DFT results

Nb2CSi (Pmn21) by DFT (PBEsol) (remark: without LO-TO splitting) → highest zone-center phonon 702 cm-1
AlInP2 (P3m1) by r2SCAN meta-GGA (remark: without LO-TO splitting) → highest zone-center phonon 417 cm-1
Te2O3F2 (P-1), -1% biaxial strain in the (001) plane by PET-MAD-S 1.6+D3(BJ) (machine-learned potential) (remark: without LO-TO splitting) → highest zone-center phonon 729 cm-1
BaSnF6 (barium hexafluorostannate) (Fm-3m) by r2SCAN meta-GGA (remark: without LO-TO splitting) → highest zone-center phonon 602 cm-1
CuAuSn (I4/mmm) by DFT (PBEsol) (remark: without LO-TO splitting) → highest zone-center phonon 182 cm-1
calcite-type magnesium carbonate, -1.5% biaxial strain in the (0001) plane by DFT (PBEsol) (remark: without LO-TO splitting) → highest zone-center phonon 1462 cm-1 [experimental value: unstrained MgCO3 (R-3c): highest zone-centre phonon = 1446 cm⁻¹ (single crystal, Raman)]
PtTi2N (R-3m) by PET-OMat-S (machine-learned potential) (remark: without LO-TO splitting) → highest zone-center phonon 615 cm-1
CrBaF6 (R-3m), +1% biaxial strain in the (0001) plane, other dimensions held by MACE-MPA-0 (machine-learned potential) (remark: without LO-TO splitting) → highest zone-center phonon 541 cm-1
SnSTe (I2_12_12_1), -3% uniaxial strain along [100], other dimensions held by DFT (PBEsol) (remark: without LO-TO splitting) → highest zone-center phonon 315 cm-1
In3AlSbP3 (Pmm2) by r2SCAN meta-GGA (remark: without LO-TO splitting) → highest zone-center phonon 391 cm-1
Ga2PAs (P2_1/m) by r2SCAN meta-GGA (remark: without LO-TO splitting) → highest zone-center phonon 380 cm-1
CdCu2Sr2O2Se2 (I4/mmm), on the lattice of Sr2Cu2ZnO2Se2 by MACE-MPA-0 (machine-learned potential) (remark: without LO-TO splitting) → highest zone-center phonon 750 cm-1